DFT results

r²SCAN predicts that L12 LaSn3 (No. 221) has a bulk modulus of 59 GPa. In experiments on it, the bulk modulus is 51.5 GPa (295 K, from elastic constants of the neutron phonon dispersion). r²SCAN gives gadolinium tungsten boride (GdWB2) (No. 12) a bulk modulus of 169 GPa. PBE gives Mo2SbS2 (No. 11) a bulk modulus of 79 GPa. r²SCAN predicts that platinum nickel germanide (Pt2NiGe) (No. 69) has a bulk modulus of 214 GPa. r²SCAN+rVV10 gives TaO2Cl (No. 65) a bulk modulus of 49 GPa. r²SCAN+rVV10 gives BaTi(BO3)2 (No. 176) (NSP calculation) a bulk modulus of 112 GPa. r²SCAN+rVV10 gives CuSiO2F2 (No. 63) a bulk modulus of 72 GPa. r²SCAN+rVV10 gives VOBr (No. 59) a bulk modulus of 45 GPa. r²SCAN gives niobium iron boride (NbFeB) (No. 189) a bulk modulus of 239 GPa. r²SCAN predicts that palladium platinum boride (PdPtB) (No. 43) has a bulk modulus of 231 GPa. r²SCAN+rVV10 predicts that HgTlSi7As (R3m) has a bulk modulus of 44 GPa. PBE gives intermetallic HoAu3 (No. 59) a bulk modulus of 107 GPa.